Calculated properties

Within r²SCAN+rVV10, LuBr2Cl (P1) is found to have a softest optical mode frequency at q = 0 (negative if unstable) of 50.74 cm-1.
Within PBEsol, B4P3Sb (P3m1) (+1% [1-100] uniaxial strain) is found to have an elastic strain energy of 1.106 meV per atom and a stress along the uniaxial loading direction (positive for tension) of 2.815 GPa.
Within PBEsol, Be4Se3S (Amm2) is found to have a V/N of 16.9 Å³ per atom.
Within PBEsol, Ca2Zr3O8 (C2/m) is found to have a formation energy per atom of -3.37 eV per atom.
Within r²SCAN+D4, RbNaSe (P4/nmm) (remark: without LO-TO splitting) is found to have a maximum zone-center phonon frequency (no LO-TO splitting) of 201 cm-1.
Cs3Ag2Cl2Br3 (I4/mmm) (-1% [110] uniaxial strain) was studied in r2SCAN (remark: without LO-TO splitting), where its maximum zone-center phonon frequency (no LO-TO splitting) equals 200 cm-1.
TlCoCl3 (P63/mmc) (-2.4% (10-10) biaxial strain, out-of-plane dimension fixed) was studied in PBEsol, where its DOS near EF (about ±0.2 eV) equals 0.961 states/eV per atom, its DOS spin polarization near EF equals -73.27 %, its maximum site-projected spin moment equals 2.373 μ_B, its elastic strain energy equals 5.879 meV per atom and its average in-plane normal stress (+ tensile, − compressive) equals -1.745 GPa.
PbGe2Si5 (R3m) was studied in HSE06 (remark: doubtful: it includes the strain energy of another functional's geometry), where its formation energy per atom equals 0.18 eV per atom.
cristobalite-like GeSe2 (I-42d) was studied in r2SCAN, where its V/N equals 28.2 Å³ per atom.
TaRh2Cu (Fm-3m) was studied in PBEsol, where its formation energy per atom equals -0.44 eV per atom.
In experiments on SrZnO2 (Pnma), the band gap is 3.95 eV (nanostructure, optical absorption edge). SrZnO2 (Pnma) (under 4 GPa pressure) was studied in DD-r²SCANH, where its computed direct band gap equals 5.163 eV.
Within HSE06, Pd2AuCu3 (P4/mmm) is found to have a V/N of 13.9 Å³ per atom.
Within HSE06, La2Mn2O3S2 (I4/mmm) is found to have a V/N of 17.0 Å³ per atom.
NaLi2Se9 (Imm2) was studied in PBEsol, where its ΘD (elastic) equals 199.1 K.
Pt3Cd2Cu (P-3m1) was studied in HSE06, where its computed band gap equals 0.00 eV.
Within DD-RSH-CAM, Li2BaZrO4 (I-42m) is found to have a computed band gap of 7.21 eV.
TaAu6Al (P4/mmm) (cell parameters taken from TaPt6Al) was studied in HSE06 (remark: without LO-TO splitting), where its maximum zone-center phonon frequency (no LO-TO splitting) equals 264 cm-1.
Ba3Ti2O7 (Fmm2) (-1.5% uniaxial strain along [010]) was studied in PBEsol, where its low-frequency dielectric constant equals 41.8.
Within HISS, Ti3Zn2Ga (P4/mmm) ((001) biaxial strain, ε = +1.5%) is found to have a computed band gap of 0.00 eV.
Experimentally, unstrained VB2 (P6/mmm) has a band gap of 0 eV (a metal, no gap). VB2 (R-3m) (+0.8% [0001] uniaxial strain) was studied in WC, where its computed band gap equals 0.00 eV.
Within PBEsol, Ni2AuSn (Fm-3m) is found to have a formation energy per atom of -0.17 eV per atom.
ZnSnPAs (I212121) was studied in PBEsol, where its V/N equals 23.6 Å³ per atom.
Within BEEF-vdW, TeAsCl (P3m1) is found to have a CBM effective mass of 0.22 m_e.
Pb2Sn2Se2TeS (Cm) (-1.6% [010] uniaxial strain) was studied in r²SCAN0 (remark: doubtful: the cells may differ in a second way, such as a distortion that only some of them made, so their differences needn't come from the stated change), where its computed band gap equals 1.39 eV.